Calculated properties

When a CdSr<sub>2</sub>TeO<sub>6</sub>(010) slab (C2/m) (8.6 Å film) is calculated with mBEEF, the calculated E<sub>g</sub>^dir is 1.766 eV. Experiment gives bulk CdSr2TeO6 (P21/c) a band gap of 3.8 eV (powder, diffuse reflectance).